Calculated properties

crystal & symmetry & case & theory & remark & result & measured \\
\hline
ZrTiO4 & I-4m2 & - & revPBE & - & theoretical band gap 2.32 eV & ZrTiO4 (alloy, Pbcn): band gap = 3.65 eV (diffuse reflectance at room temperature) \\
WP$_2$ & P$\bar{6}$m2 & - & r²SCAN & - & Voigt–Reuss–Hill shear modulus 87.81 GPa; modulus of elasticity (Hill average) 222.7 GPa; Voigt-Reuss-Hill Poisson ratio ν$_{VRH}$ 0.268; speed of sound (longitudinal, polycrystalline) 5.804 km s⁻¹; v$_t$ (polycrystal) 3.266 km s⁻¹; Debye temperature from elastic constants 424.7 K & WP2 (orthorhombic Cmc2_1, Cmc21): Debye temperature = 564 K (single crystal, calorimetric, heat capacity) \\
Mg$_2$SiO$_4$ & P$\bar{3}$m1 & nitrogen-on-oxygen substitution (site 2 of 2), 1 of 24 replaced & r²SCAN & - & total spin magnetic moment of the cell 1 μB; maximum spin magnetic moment on a single atom 0.530 μB & - \\
ScCu3In2O6 & C2/m & (010) surface, 9.8 Å film & r2SCAN+D3(BJ)-ATM & - & electron affinity (EA) 3.48 eV & - \\
TiNbGe2Si2 & C2 & - & MACE-MPA-0 (machine-learned potential) & - & atomic volume 15.3 Å^3/atom & - \\
rock-salt PbTe & Fm-3m & - & SevenNet-0 (machine-learned potential) & - & E$_f$ -0.44 eV/atom & formation enthalpy = -70.6 kJ/mol (at 298 K) \\
Ge$_7$SeTe$_6$ & R3 & neutral germanium-on-tellurium antisite defect (site 2 of 2), pure-element reservoirs, 28-atom supercell & r2SCAN+rVV10 & doubtful: it includes the strain energy of another functional's geometry & formation energy E$_f$ 1.57 eV & - \\
Cu3TaSeS3 & R3m & - & rSCAN & doubtful: it includes the strain energy of another functional's geometry & alloy formation enthalpy from the P$\bar{4}$3m parent compounds Cu$_3$TaS$_4$ and Cu$_3$TaSe$_4$ -2.780 meV per atom & - \\